DFT results

CrMn2Ga (space group Fm-3m), +2.4% biaxial strain in the (001) plane, other dimensions held
functional: DFT-PBEsol
remark: doubtful
magnetization M: 0.25 μB per atom

trigonal CoNi3Mn2 (space group P3m1)
functional: DFT-PBEsol
magnetization M: 0.53 μB per atom

cubic FeIr7 (space group Fm-3m)
functional: DFT-HSE06
remark: not the ground state
magnetization M: 0.62 μB per atom

tetragonal MnFe2Pt3 (space group P4/mmm)
functional: MS1
remark: not the ground state
magnetization M: 1.94 μB per atom

rhombohedral TiVMo2O6 (space group R3), +3.6% biaxial strain parallel to (0001)
functional: DFT-PBEsol
remark: doubtful: it relaxed to a cell whose proportions differ from the given one's by over 8%
magnetization M: 0.10 μB per atom

orthorhombic Sr3Fe2O5 (space group Immm), under 6 GPa pressure
functional: DFT-HSE06
magnetization M: 0.80 μB per atom

rhombohedral CaMnF6 (space group R-3m), keeping the SrMnF6 lattice
functional: N12
magnetization M: 0.38 μB per atom

cubic MnIr3 (space group Pm-3m)
functional: DFT-HSE06
magnetization M: 0.75 μB per atom

orthorhombic MgFeO4 (space group Pnc2), keeping the MgRuO4 lattice
functional: DFT-PBEsol
magnetization M: 0.33 μB per atom

orthorhombic Lu2Mn3NiSi4 (space group C222)
functional: DFT-r2SCAN
magnetization M: 0.75 μB per atom

monoclinic Rb3Cr3Se5S (space group Cm)
functional: DFT-r2SCAN
magnetization M: 0.75 μB per atom

CoSnCl2F4 (space group P-1)
functional: DFT-r2SCAN
remark: doubtful: it relaxed to a cell whose proportions differ from the given one's by over 8%
magnetization M: 0.38 μB per atom

trigonal cesium hexachloroplutonate(IV) (space group P-3m1), (11-20)-plane biaxial strain: +2.4%, cell clamped out of plane
functional: PBE0
magnetization M: 0.44 μB per atom

L12 MnNi3 (space group Pm-3m), +1% uniaxial strain along [110]
functional: DFT-PBEsol
magnetization M: 1.14 μB per atom
measured: unstrained MnNi3 (Cu3Au type (L1_2), Pm-3m): saturation moment per atom = 1.02 μB

L10 MnPd, -0.75% uniaxial deformation along [110]
functional: LDA (VWN)
magnetization M: 0.00 μB per atom

orthorhombic FeI4 (space group Cmmm)
functional: rev-vdW-DF2
magnetization M: 0.00 μB per atom

cubic CoMnCr4Se8 (space group F-43m)
functional: mBEEF
remark: not the ground state
magnetization M: 1.43 μB per atom

rhombohedral Cu2NiO2 (space group R-3m)
functional: DFT-PBEsol
magnetization M: 0.20 μB per atom

tetragonal RhAg2 (space group I4/mmm)
functional: PBEsol+SOC
magnetization M: 0.12 μB per atom

hexagonal MnCoGe, (10-10)-plane biaxial strain: +2.4%, cell clamped out of plane
functional: DFT-r2SCAN
magnetization M: 1.48 μB per atom
measured: unstrained MnCoGe (Ni2In type, P63/mmc): saturation moment per atom = 0.92 μB

monoclinic CaFeOS (space group P2_1), -2.4% biaxial strain parallel to (100)
functional: DFT (LDA)
magnetization M: 0.00 μB per atom

orthorhombic Cu2MnGeS2Te2 (space group Fmm2)
functional: TASK
magnetization M: 0.62 μB per atom

Cu2Sb-type manganese aluminum germanide, under 15 GPa pressure
functional: r2SCAN+rVV10
magnetization M: 0.72 μB per atom
measured: MnAlGe (Cu2Sb type, P4/nmm) at ambient pressure: saturation moment per atom = 0.567 μB (spontaneous moment)

cubic V2MoFe (space group F-43m)
functional: DFT-PBEsol
magnetization M: 0.05 μB per atom

tetragonal Ti2VIr2CuGa2 (space group P-4m2)
functional: HISS
magnetization M: 0.26 μB per atom

L12-ordered CoPt3, -3% biaxial strain parallel to (001)
functional: r2SCAN+SOC
magnetization M: 0.74 μB per atom
measured: unstrained Co0.25Pt0.75 (Pm-3m): saturation moment per atom = 0.61 μB

cubic dinickel silicide (space group Fm-3m), keeping the Ir2Si lattice
functional: DFT-PBEsol
magnetization M: 0.00 μB per atom

Heusler Co2MnGa (space group Fm-3m), under uniaxial strain of +1.6% in the [110] direction, other dimensions fixed
functional: DFT-PBEsol
magnetization M: 1.02 μB per atom
measured: unstrained Co2MnGa (L21, Fm-3m): saturation moment per atom = 1.01 μB (spontaneous magnetisation at 4.2 or 5 K)

tetragonal Sr2Mn2OTe2F2 (space group I4/mmm)
functional: PBEsol+SOC
magnetization M: 0.00 μB per atom

rhombohedral Na2NiO2 (space group R-3m), keeping the Ag2NiO2 lattice
functional: DFT-r2SCAN
magnetization M: 0.27 μB per atom

L21 MnPd2In, under 2.5 GPa pressure
functional: TPSS
magnetization M: 1.06 μB per atom

Mn2C (space group Pnnm)
functional: DFT-HSE06
remark: doubtful
magnetization M: 2.01 μB per atom